Computed values

Formula	Space group	System	Method	Cell volume per atom [Å³/atom]	expt.
Ga4Al2P3N3	Pm	-	DFT-PBEsol	15.2	-
hexagonal cadmium sulfide	-	-	DFT-PBEsol	25.1	volume 25.12 Å³/atom (diffraction)
ordered KCl$_{0.5}$Br$_{0.5}$	P4/mmm	at a pressure of 1.5 GPa	RPBE	34.9	-
BiSbTe	P3m1	-	DFT-PBEsol	32.2	-